First-principles data

GaS in R-3m | SevenNet-0+D3(BJ) (machine-learned potential) | volume per atom: 21.7 Å³ per atom; vs measured: GaS (P63/mmc): volume = 21.57 Å³/atom (diffraction)